Computed values

crystal  space group  observed  method  calculated band gap E<sub>g</sub> [eV]
Sr<sub>6</sub>ScAl(BO<sub>3</sub>)<sub>6</sub>  R-3, rhombohedral  -  HSE06  6.89
IrTe2  Pa-3  IrTe2 (C2/m): band gap = 0 eV (a metal, no gap)  r2SCAN+rVV10  0.00